First-principles data

Q: What does DFT (PBEsol) give for ordered NaMnP0.25As0.75 (Pmm2) (spins antiparallel between neighbouring (100) planes)?
A: The volume per atom is 18.5 A^3/atom.

Task: estimate the r2SCAN meta-GGA result for D022 Al3Nb.
Answer: volume per atom 15.7 A^3/atom

Q: What does PW91 give for Cu3InO2 (R-3m)?
A: The volume per atom is 16.5 A^3/atom.

Task: estimate the PBE+U result for Ni2CdP2O8 (Fddd).
Answer: volume per atom 12.1 A^3/atom

Q: What does MACE-MPA-0 (machine-learned potential) give for Zr2Al3C4 (P63/mmc)?
A: The heat of formation is -0.53 eV/atom.

In the lab, TiN (Fm-3m) shows a shear modulus of 192 GPa (cubic), a Young's modulus of 440 GPa, a C11 of 625 GPa (cubic) and a C12 of 165 GPa (cubic).
Task: estimate the DFT-LDA result for rock salt TiN (Fm-3m).
Answer: electronic density of states at the Fermi level N(EF) 0.400 states/eV per atom, mean carrier speed at the Fermi energy 7.462 10⁵ m/s, Hill-averaged shear modulus GH 211.3 GPa, isotropic Young's modulus in the Voigt–Reuss–Hill (VRH) scheme 518.2 GPa, second-order elastic constant C11 686.9 GPa and second-order elastic constant C12 129.7 GPa

Q: What does DFT (PBE) give for TaTiO4 (Cmmm) (+0.75% biaxial strain in the (100) plane)?
A: The net magnetic moment μ is 0.12 Bohr magnetons per atom.

Q: What does r2SCAN+D3(BJ) give for TlGaPAs (Pmm2) (+2% uniaxial strain along [001])?
A: The strain energy Es is 2.008 meV atom⁻¹ and the tension-positive uniaxial stress is 1.349 GPa.

Q: What does PET-OMAD-S (machine-learned potential) give for WAlCAs (P3m1)?
A: The bulk modulus B0 is 146 GPa.

Q: What does DFT (PBE) give for MgCd3Zn3O7 (Cm) (-0.8% uniaxial strain along [001])?
A: The effective mass of electrons is 0.09 m_0.

Q: What does MACE-MPA-0 (machine-learned potential) give for MoTi3Ge4 (R3)?
A: The volume per atom is 16.0 A^3/atom.

Q: What does SCAN give for AlFe3H (Pm-3m) (ferromagnetic)?
A: The net magnetic moment μ is 1.38 Bohr magnetons per atom.

Task: estimate the SevenNet-0 (machine-learned potential) result for CaLi6Cl8 (Fm-3m).
Answer: bulk modulus B0 30 GPa

Measurements on CuO (C2/c) find a volume of 10.13 Å³/atom (diffraction).
Q: What does DFT (PBEsol) give for CuO (Cmc21)?
A: The volume per atom is 11.1 A^3/atom.

Task: estimate the PBE+D3(BJ) result for BiSbTe2 (P3m1) ((0001) in-plane biaxial strain of -2.4%).
Answer: out-of-plane strain normal to (0001) 2.776 %

Task: estimate the GFN1-xTB (tight binding) result for In2Ga2AlP5 (R3m) (-3.6% biaxial strain in the (0001) plane).
Answer: strain energy Es 27.52 meV atom⁻¹ and average in-plane stress (σxx + σyy)/2 (tensile > 0) -5.449 GPa